ω-Hf by PBEsol -> density ρ 13.78 g/cc, mean nearest-neighbour distance 2.919 angstrom, a 4.930 angstrom, lattice constant c 3.065 angstrom, mean first-shell distance at the Hf site 3.140 angstrom [measured: Hf (α, P63/mmc): density 13.1 g/cm³ (300 K)]
γ′-CFe4, spins antiparallel between neighbouring (111) planes by PBE -> density ρ 7.221 g/cc, mean nearest-neighbour distance 2.042 angstrom
F2HfMoO4 (Pmmm), under 2 GPa pressure by PBE -> density ρ 5.010 g/cc, mean nearest-neighbour distance 1.920 angstrom
β-GaSe, initial symmetry P63/mmc by PBE+D3(BJ) -> density ρ 5.028 g/cc, mean nearest-neighbour distance 2.459 angstrom, a 3.770 angstrom, lattice constant c 15.96 angstrom, shortest interatomic distance involving Ga 2.444 angstrom [measured: density 5.03 g/cm³ (hexagonal), a = 3.755, c = 15.94 Å (hexagonal)]
BaSrHfNbO6 (Pmmm) by PBE -> density ρ 6.956 g/cc, mean nearest-neighbour distance 2.224 angstrom, a 4.132 angstrom, unit-cell parameter b 5.843 angstrom, lattice constant c 5.857 angstrom, average of the 6 shortest interatomic distances from the Nb site 2.051 angstrom
O8Si3Ti (I-42d), I212121 configuration by r2SCAN -> density ρ 1.956 g/cc, mean nearest-neighbour distance 1.624 angstrom, a 7.604 angstrom, lattice constant c 15.28 angstrom
Ge3Hf3N8 (Pm) by PBE -> density ρ 6.961 g/cc, mean nearest-neighbour distance 1.920 angstrom, a 8.297 angstrom, unit-cell parameter b 3.310 angstrom, lattice constant c 8.333 angstrom, lattice parameter β (conventional cell) 115.6 deg
SeTe3Ti2 (P3m1) by PBE+D3(BJ) -> density ρ 6.209 g/cc, mean nearest-neighbour distance 2.698 angstrom, a 3.622 angstrom, lattice constant c 13.12 angstrom, average of the 6 shortest interatomic distances from the Ti site 2.719 angstrom
Cu (I4/mmm), under 9 GPa pressure by PBEsol -> density ρ 9.775 g/cc, mean nearest-neighbour distance 2.413 angstrom, shortest interatomic distance involving Cu 2.413 angstrom [measured: Cu (fcc, Fm-3m) at ambient pressure: density 8.94 g/cm³]
GeSb2Te4 (I-4m2) by PBE -> density ρ 6.052 g/cc, mean nearest-neighbour distance 3.027 angstrom, a 6.115 angstrom, lattice constant c 12.13 angstrom, average of the 6 shortest interatomic distances from the Sb site 3.064 angstrom [measured: GeSb2Te4 (stable, layered, R-3m): density 6.467 g/cm³ (calculated from lattice parameters)]
YScO3 (P3m1) by PBE+D3(BJ) -> density ρ 4.913 g/cc, mean nearest-neighbour distance 2.163 angstrom, a 3.525 angstrom, lattice constant c 5.711 angstrom, average of the 4 shortest interatomic distances from the Y site 2.244 angstrom [measured: YScO3 (perovskite, Pnma): density 4.931 g/cm³ (from unit-cell volume)]
B4In2N3P3 (Amm2) by PBE+D3(BJ) -> density ρ 3.731 g/cc, mean nearest-neighbour distance 1.698 angstrom, a 6.671 angstrom, unit-cell parameter b 3.182 angstrom, lattice constant c 17.10 angstrom, mean first-shell distance at the In site 2.061 angstrom
O5SnTe (Amm2) by PBEsol -> density ρ 5.468 g/cc, mean nearest-neighbour distance 1.912 angstrom, a 3.830 angstrom, unit-cell parameter b 3.924 angstrom, lattice constant c 13.19 angstrom, average of the 6 shortest interatomic distances from the Te site 1.940 angstrom
Al4P3As (Pm) by PBEsol -> density ρ 2.713 g/cc, mean nearest-neighbour distance 2.380 angstrom, a 9.570 angstrom, unit-cell parameter b 3.909 angstrom, lattice constant c 9.573 angstrom, lattice parameter β (conventional cell) 109.5 deg
Re2S3Te (Imm2) by PBE+D3(BJ) -> density ρ 8.910 g/cc, mean nearest-neighbour distance 2.440 angstrom, a 3.122 angstrom, unit-cell parameter b 25.75 angstrom, lattice constant c 5.527 angstrom, average of the 6 shortest interatomic distances from the Re site 2.493 angstrom
CuPt-ordered GaInSb2 (R3m) by PBEsol -> density ρ 5.624 g/cc, mean nearest-neighbour distance 2.694 angstrom
HfRe2 (P63/mmc) by PBE -> density ρ 17.65 g/cc, mean nearest-neighbour distance 2.740 angstrom, a 5.268 angstrom, lattice constant c 8.629 angstrom, average of the 16 shortest interatomic distances from the Hf site 3.122 angstrom [measured: a = 5.248, c = 8.593 Å (C14)]
Br2MnSb2V (Pm) by PBEsol -> density ρ 5.947 g/cc, mean nearest-neighbour distance 2.513 angstrom, a 6.464 angstrom, unit-cell parameter b 3.286 angstrom, lattice constant c 6.730 angstrom, lattice parameter β (conventional cell) 95.94 deg
Cd2SeS (R3m) by PBE -> density ρ 4.996 g/cc, mean nearest-neighbour distance 2.598 angstrom
Ni3PtRu4 (P4/mmm) by PBEsol -> density ρ 12.88 g/cc, mean nearest-neighbour distance 2.564 angstrom, a 3.666 angstrom, lattice constant c 7.440 angstrom, average of the 12 shortest interatomic distances from the Ru site 2.605 angstrom
H4Na2Pt (I4/mmm) by PBEsol -> density ρ 4.572 g/cc, mean nearest-neighbour distance 1.885 angstrom, a 5.182 angstrom, lattice constant c 6.631 angstrom, average of the 8 shortest interatomic distances from the Na site 2.478 angstrom [measured: a = 5.274, c = 6.788 Å (powder diffraction)]
SnS2 (I-42d) by PBE+D3(BJ) -> density ρ 3.842 g/cc, mean nearest-neighbour distance 2.421 angstrom, a 5.489 angstrom, lattice constant c 10.49 angstrom, shortest interatomic distance involving Sn 2.421 angstrom [measured: SnS2 (P-3m1): density 4.49 g/cm³]
Ge2HfO8Zr (Pmmm) by PBE -> density ρ 6.512 g/cc, mean nearest-neighbour distance 1.989 angstrom, a 3.092 angstrom, unit-cell parameter b 6.668 angstrom, lattice constant c 6.716 angstrom, average of the 6 shortest interatomic distances from the Ge site 1.993 angstrom
CoIrNbNi (Pmmm) by PBEsol -> density ρ 13.07 g/cc, mean nearest-neighbour distance 2.602 angstrom, a 3.667 angstrom, unit-cell parameter b 3.691 angstrom, lattice constant c 3.779 angstrom, average of the 12 shortest interatomic distances from the Ir site 2.625 angstrom
Co2Si (Fm-3m) by PBE -> density ρ 6.615 g/cc, mean nearest-neighbour distance 2.283 angstrom, a 5.272 angstrom, average of the 4 shortest interatomic distances from the Co site 2.283 angstrom [measured: Co2Si (Pnma): density 7.28 g/cm³ (273 K)]
PbSi5C6 (P3m1) by PBE -> density ρ 4.963 g/cc, mean nearest-neighbour distance 1.912 angstrom, a 3.196 angstrom, lattice constant c 15.88 angstrom, average of the 4 shortest interatomic distances from the Pb site 2.181 angstrom
WAl (P4/mmm) by PBE -> density ρ 11.26 g/cc, mean nearest-neighbour distance 2.717 angstrom, a 2.717 angstrom, lattice constant c 4.211 angstrom, average of the 12 shortest interatomic distances from the W site 2.806 angstrom
Ga2NAs (R3m) by PBE -> density ρ 5.454 g/cc, mean nearest-neighbour distance 2.116 angstrom, a 3.631 angstrom, lattice constant c 18.27 angstrom, average of the 4 shortest interatomic distances from the N site 2.114 angstrom
Pb2S6ScTa (Pmna) by PBE -> density ρ 5.963 g/cc, mean nearest-neighbour distance 2.543 angstrom, a 6.930 angstrom, unit-cell parameter b 9.660 angstrom, lattice constant c 6.927 angstrom
stannite CuInS4Zn2 (I-42m) by PBEsol -> density ρ 4.539 g/cc, mean nearest-neighbour distance 2.317 angstrom, a 5.422 angstrom, lattice constant c 10.88 angstrom, average of the 4 shortest interatomic distances from the In site 2.468 angstrom
Na4O4Pt (I4/m) by PBE -> density ρ 4.688 g/cc, mean nearest-neighbour distance 2.113 angstrom, a 7.261 angstrom, lattice constant c 4.717 angstrom, average of the 4 shortest interatomic distances from the Pt site 1.959 angstrom
SnGeTe2 (Pmc21) by rev-vdW-DF2 -> density ρ 6.183 g/cc, mean nearest-neighbour distance 2.839 angstrom, a 4.317 angstrom, unit-cell parameter b 4.641 angstrom, lattice constant c 11.97 angstrom, average of the 3 shortest interatomic distances from the Te site 2.916 angstrom